Simulation summary

Q: What does HISS+SOC give for the (11-20) surface of Ta3MoGa2C2 (space group P3m1) (4.6 Å film)?
A: The near-Fermi-level density of states (DOS, window half-width ≈ 0.2 eV) is 0.288 states/eV per atom.

Task: estimate the r²SCAN+D3(BJ) result for TaWS₃Se (space group Cm).
Answer: near-Fermi-level density of states (DOS, window half-width ≈ 0.4 eV) 0.447 states/eV per atom

Task: estimate the LAK result for Fr₅RbH₂Cl₄ (space group P3m1) (far pair) (remark: doubtful: it includes the strain energy of another functional's geometry).
Answer: pairwise interaction energy ΔE_int (positive = repulsive) 0.036 eV

Task: estimate the DFT (r2SCAN) result for a (101̄0)-oriented surface of Mg₂Ga (space group R32) (9.2 Å film).
Answer: work function φ 3.46 eV

Q: What does PBEsol+DMFT give for VMnAl₂ (space group P4/mmm)?
A: The maximum PM-phase persistent d-shell moment is 2.372 μ_B and the largest instantaneous d-shell magnetic moment is 2.821 μ_B.

Task: estimate the r²SCAN+D3(BJ) result for Ba₂In₂O₅ (space group C2/c).
Answer: calculated maximum gap around the Fermi energy 1.341 eV and calculated highest occupied to lowest unoccupied eigenvalue gap 1.341 eV
Experiment gives Ba2In2O5 (Ima2) an optical gap of 2.94 eV (at an unstated temperature, by diffuse reflectance spectroscopy, on a polycrystal).

Task: estimate the DFT (LDA) result for the (101) surface of PdAuIn4 (space group P4/mmm) (14.9 Å film) (remark: doubtful: it includes the strain energy of another functional's geometry).
Answer: E_surf 0.87 J m⁻²

Task: estimate the hybrid DFT (HSE06) result for the (10-10) surface of ZrNiGe (space group P63mc) (7.1 Å film).
Answer: work function φ 4.63 eV

Task: estimate the SOGGA result for a (100)-oriented surface of Sr₂ZnPAs (space group P2₁/m) (7.0 Å film).
Answer: valence band maximum below the vacuum level 3.05 eV

Task: estimate the DFT-PBEsol result for neutral antisite aluminum on the gallium sublattice in a sheet of GaAlSe₃ (60-atom cell, from the pure elements).
Answer: energy of formation -0.62 eV

Task: estimate the r²SCAN+SOC result for a neutral missing zirconium atom (site 1 of 3) in Zr₁₀Ga₆C (space group P3̄1m) (34-atom cell).
Answer: near-Fermi-level density of states (DOS, window half-width ≈ 0.4 eV) 0.783 states/eV per atom

Q: What does DFT (r2SCAN) give for substitutional germanium on the aluminum site (site 3 of 3) in Ba₂Ag₃Al₄Sn (space group C222) (1 in 12)?
A: The length of lattice vector a is 6.451 Å, the length of lattice vector b is 6.489 Å, the c is 11.57 Å, the average distance from the impurity site to the 5 nearest atoms is 2.868 Å and the atomic volume change ΔΩ/Ω0 is -0.005 %.

Q: What does PET-OMAD-S (machine-learned potential) give for Ti4CuGa5 (space group P4/m)?
A: The Hill shear modulus is 57.17 GPa, the VRH Young's modulus is 146.9 GPa, the elastic modulus C11 is 174.9 GPa, the elastic modulus C12 is 77.97 GPa, the elastic modulus C13 is 87.31 GPa and the elastic modulus C33 is 169.3 GPa.

Task: estimate the DFT (r2SCAN) result for La₃YPo₄ (space group Pm3̄m).
Answer: E_f -1.38 eV atom⁻¹

Q: What does r²SCAN+rVV10 give for a (0001)-oriented surface of Ba₃MnN₃ (space group P6₃/m) (5.4 Å film)?
A: The work function φ is 2.40 eV.

Q: What does hybrid DFT (HSE06) give for a neutral missing antimony atom (site 1 of 2) in Ga₇P₂As₃Sb₂ (space group P1) (28-atom cell, from the pure elements) (remark: doubtful: it includes the strain energy of another functional's geometry)?
A: The energy of formation is 3.06 eV.

Task: estimate the DFT-PBEsol result for neutral antisite zinc on the silver sublattice in Ag₃Zn₃In (space group P6₃/m) (28-atom cell) (remark: doubtful).
Answer: near-Fermi-level density of states (DOS, window half-width ≈ 0.4 eV) 0.231 states/eV per atom

Q: What does hybrid DFT (HSE06) give for InGa₂As₃ (space group C2)?
A: The calculated band-gap energy is 0.87 eV.

Task: estimate the rVV10 result for substitutional bismuth on the osmium site in OsCl₄ (space group Cmmm) (1 in 6).
Answer: substitution energy E_sub -1.51 eV

Task: estimate the DFT (r2SCAN) result for a (110)-oriented surface of Ta₂Mo (space group I4/mmm) (9.1 Å film).
Answer: work function φ 4.72 eV

Task: estimate the r²SCAN+rVV10 result for a (0001)-oriented surface of MnNi₃ (space group P6₃/mmc) (8.1 Å film).
Answer: E_surf 2.42 J m⁻²

Task: estimate the DFT (r2SCAN) result for substitutional fluorine on the oxygen site in La₂OS₂ (space group Ibam) (1 in 6).
Answer: calculated maximum gap around the Fermi energy 1.464 eV and calculated highest occupied to lowest unoccupied eigenvalue gap 0.000 eV

Task: estimate the vdW-DF3-opt1 result for substitutional rhodium on the copper site in cubic Cu₃N (1 in 24).
Answer: substitution energy E_sub 1.12 eV

Q: What does DFT (r2SCAN) give for Ir substituting for Ru in La2RuCo3 (space group P63/mmc) (1 in 6)?
A: The near-Fermi-level density of states (DOS, window half-width ≈ 0.4 eV) is 1.201 states/eV per atom.